{"compound": "Fe5PdNi6", "space_group": "Cmmm", "system": "-3% uniaxial strain along [100]", "method": "DFT (PBEsol)", "unit cell dimension a [Å]": 3.426, "length of lattice vector b [Å]": 10.80, "unit-cell edge length c [Å]": 7.174, "density [g cm⁻³]": 9.226, "nearest-neighbor distance averaged over all atoms [Å]": 2.451, "d_min(Ni–first shell) [Å]": 2.422}
{"compound": "InSc₃N₄", "space_group": "C2/c", "system": "+3% (001) biaxial strain", "method": "DFT (r2SCAN)", "unit cell dimension a [Å]": 11.45, "length of lattice vector b [Å]": 6.633, "unit-cell edge length c [Å]": 5.532, "density [g cm⁻³]": 5.149, "nearest-neighbor distance averaged over all atoms [Å]": 2.266, "d_min(N–first shell) [Å]": 2.240}
{"compound": "C2H2N4O12", "space_group": "P21/c", "system": "-1.2% biaxial strain in the (010) plane", "method": "r2SCAN+D3(BJ)", "unit cell dimension a [Å]": 7.516, "length of lattice vector b [Å]": 7.332, "unit-cell edge length c [Å]": 8.089, "density [g cm⁻³]": 2.061, "nearest-neighbor distance averaged over all atoms [Å]": 1.214, "d_min(O–first shell) [Å]": 1.189, "observed": "C2H2N4O12 (P21/c): a = 7.549, b = 7.3, c = 8.376 Å (single crystal, 173 K, single-crystal X-ray diffraction, on the paper's own axes)"}
{"compound": "Ba₃Ge₂Si₂", "space_group": "Immm", "system": "+1.5% (001) biaxial strain", "method": "DFT (r2SCAN)", "unit cell dimension a [Å]": 4.254, "length of lattice vector b [Å]": 5.169, "unit-cell edge length c [Å]": 19.11, "density [g cm⁻³]": 4.846, "nearest-neighbor distance averaged over all atoms [Å]": 2.898, "d_min(Ge–first shell) [Å]": 2.515}
{"compound": "VNb₃Se₁₀", "space_group": "Pm", "method": "r2SCAN+D3(BJ)", "unit cell dimension a [Å]": 8.136, "length of lattice vector b [Å]": 4.909, "unit-cell edge length c [Å]": 8.965, "density [g cm⁻³]": 5.193, "nearest-neighbor distance averaged over all atoms [Å]": 2.371, "conventional unit cell angle β [°]": 91.43}
{"compound": "AlGa₃InSb₅", "space_group": "Cm", "system": "+3% uniaxial strain parallel to [11̄00]", "method": "DFT (r2SCAN)", "unit cell dimension a [Å]": 7.855, "length of lattice vector b [Å]": 4.370, "unit-cell edge length c [Å]": 18.12, "density [g cm⁻³]": 5.187, "nearest-neighbor distance averaged over all atoms [Å]": 2.678, "d_min(In–first shell) [Å]": 2.777}
{"compound": "Al₅Sb₃Te₃", "space_group": "Pmm2", "method": "hybrid DFT (HSE06)", "unit cell dimension a [Å]": 4.291, "length of lattice vector b [Å]": 12.87, "unit-cell edge length c [Å]": 6.162, "density [g cm⁻³]": 4.308, "nearest-neighbor distance averaged over all atoms [Å]": 2.625, "d_min(Te–first shell) [Å]": 2.556}
{"compound": "TlPVO₄", "space_group": "C2/c", "method": "PBE+U", "unit cell dimension a [Å]": 6.421, "length of lattice vector b [Å]": 7.794, "unit-cell edge length c [Å]": 18.05, "conventional unit cell angle β [°]": 93.60}
{"compound": "naquite (FeSi)", "method": "DFT (r2SCAN)", "unit cell dimension a [Å]": 4.405, "density [g cm⁻³]": 6.524, "nearest-neighbor distance averaged over all atoms [Å]": 2.257, "d_min(Fe–first shell) [Å]": 2.257, "first-shell Fe bond distance (max.) [Å]": 2.701, "observed": "a = 4.517 Å (B20), density = 6.1 g/cm³ (cubic, 298 K)"}
{"compound": "CS₂", "space_group": "Cmce", "system": "under an applied pressure of 1 GPa", "method": "HSE06+D3", "remark": "doubtful: two programs disagree under rev-vdW-DF2", "unit cell dimension a [Å]": 6.200, "observed": "CS2 (Cmce): a = 6.344, b = 5.524, c = 8.997 Å (single crystal, 143 K, single-crystal X-ray diffraction, on the paper's own axes)"}
{"compound": "hexagonal NbB₂", "method": "DFT (r2SCAN)", "unit cell dimension a [Å]": 3.103, "unit-cell edge length c [Å]": 3.320, "density [g cm⁻³]": 6.871, "nearest-neighbor distance averaged over all atoms [Å]": 2.008, "observed": "a = 3.086, c = 3.306 Å (AlB2 type, X-ray diffraction), density = 6.97 g/cm³ (hexagonal)"}
{"compound": "Cd₇MgTe₈", "space_group": "I4̄2m", "method": "DFT (r2SCAN)", "unit cell dimension a [Å]": 6.546, "unit-cell edge length c [Å]": 26.17, "density [g cm⁻³]": 5.424, "nearest-neighbor distance averaged over all atoms [Å]": 2.825}
{"compound": "PdSrBr₆", "space_group": "R3̄", "method": "hybrid DFT (HSE06)", "unit cell dimension a [Å]": 6.771, "unit-cell edge length c [Å]": 18.86, "density [g cm⁻³]": 4.479, "nearest-neighbor distance averaged over all atoms [Å]": 2.555, "d_min(Br–first shell) [Å]": 2.471, "first-shell Br bond distance (max.) [Å]": 2.471}
{"compound": "nevskite (BiSe)", "space_group": "P-3m1", "system": "-0.75% uniaxial strain along [1-100]", "method": "r2SCAN+D3(BJ)", "unit cell dimension a [Å]": 4.193, "unit-cell edge length c [Å]": 23.45, "density [g cm⁻³]": 7.990, "nearest-neighbor distance averaged over all atoms [Å]": 2.916, "d_min(Se–first shell) [Å]": 2.850, "first-shell Se bond distance (max.) [Å]": 3.094, "observed": "unstrained BiSe (P-3m1): a = 5.99 Å (298 K); unstrained BiSe (nevskite, P-3m1): density = 8.31 g/cm³"}
{"compound": "PtRu", "space_group": "P4/mmm", "method": "DFT (r2SCAN)", "unit cell dimension a [Å]": 2.714, "unit-cell edge length c [Å]": 3.908, "density [g cm⁻³]": 17.08, "nearest-neighbor distance averaged over all atoms [Å]": 2.714, "d_min(Pt–first shell) [Å]": 2.714, "first-shell Pt bond distance (max.) [Å]": 2.739}
{"compound": "C8H7BrO2", "space_group": "P-1", "system": "-1% biaxial strain in the (001) plane", "method": "r2SCAN+D3(BJ)", "unit cell dimension a [Å]": 7.006, "length of lattice vector b [Å]": 7.576, "unit-cell edge length c [Å]": 7.823, "density [g cm⁻³]": 1.927, "nearest-neighbor distance averaged over all atoms [Å]": 1.186, "d_min(C–first shell) [Å]": 1.081, "observed": "C8H7BrO2 (P-1): a = 7.11, b = 7.747, c = 7.835 Å (single crystal, 173 K, single-crystal X-ray diffraction, on the paper's own axes)"}
{"compound": "Be2Sn2P3As", "space_group": "C2", "method": "DFT (r2SCAN)", "unit cell dimension a [Å]": 12.24, "length of lattice vector b [Å]": 5.458, "unit-cell edge length c [Å]": 5.459, "density [g cm⁻³]": 4.299, "nearest-neighbor distance averaged over all atoms [Å]": 2.286, "conventional unit cell angle β [°]": 116.3}
{"compound": "Fe₅Ge₂", "space_group": "Ibam", "system": "+1% (001) biaxial strain", "method": "DFT (PBEsol)", "unit cell dimension a [Å]": 5.719, "length of lattice vector b [Å]": 11.25, "unit-cell edge length c [Å]": 5.208, "density [g cm⁻³]": 8.416, "nearest-neighbor distance averaged over all atoms [Å]": 2.444, "d_min(Fe–first shell) [Å]": 2.438}
{"compound": "Nb₇C₂N₅", "space_group": "Immm", "system": "+2% (010) biaxial strain", "method": "DFT (r2SCAN)", "unit cell dimension a [Å]": 3.185, "length of lattice vector b [Å]": 4.353, "unit-cell edge length c [Å]": 22.67, "density [g cm⁻³]": 7.864, "nearest-neighbor distance averaged over all atoms [Å]": 2.185, "d_min(N–first shell) [Å]": 2.177}
{"compound": "ScGe2SbTe5", "space_group": "P3m1", "system": "-1% biaxial strain in the (0001) plane", "method": "r2SCAN+rVV10", "unit cell dimension a [Å]": 4.162, "unit-cell edge length c [Å]": 17.22, "density [g cm⁻³]": 6.105, "nearest-neighbor distance averaged over all atoms [Å]": 2.912, "d_min(Sc–first shell) [Å]": 2.868, "first-shell Sc bond distance (max.) [Å]": 3.018}
{"compound": "α-CF₄", "system": "under an applied pressure of 2 GPa", "method": "HSE06+D3", "unit cell dimension a [Å]": 8.120, "length of lattice vector b [Å]": 4.051, "unit-cell edge length c [Å]": 7.874, "density [g cm⁻³]": 2.577, "nearest-neighbor distance averaged over all atoms [Å]": 1.324, "d_min(F–first shell) [Å]": 1.323, "observed": "CF4 (C2/c): a = 8.435, b = 4.32, c = 8.48 Å (diffraction, on the paper's own axes)"}
{"compound": "Zn₂CdMgO₄", "space_group": "R3m", "system": "+2% (112̄0) biaxial strain", "method": "DFT (r2SCAN)", "unit cell dimension a [Å]": 3.325, "unit-cell edge length c [Å]": 33.64, "density [g cm⁻³]": 5.231, "nearest-neighbor distance averaged over all atoms [Å]": 2.003, "d_min(O–first shell) [Å]": 1.958, "first-shell O bond distance (max.) [Å]": 2.232}
{"compound": "HgB₂C₈N₈", "space_group": "P3̄m1", "method": "HSE06+D3", "unit cell dimension a [Å]": 7.831, "unit-cell edge length c [Å]": 5.966, "density [g cm⁻³]": 2.255, "nearest-neighbor distance averaged over all atoms [Å]": 1.259, "d_min(C–first shell) [Å]": 1.149, "first-shell C bond distance (max.) [Å]": 1.153, "observed": "a = 7.817, c = 6.017 Å"}
{"compound": "Zn₄CdSe₄Te", "space_group": "R3m", "method": "hybrid DFT (HSE06)", "unit cell dimension a [Å]": 4.134, "unit-cell edge length c [Å]": 51.33, "density [g cm⁻³]": 5.361, "nearest-neighbor distance averaged over all atoms [Å]": 2.510, "d_min(Se–first shell) [Å]": 2.467, "first-shell Se bond distance (max.) [Å]": 2.633}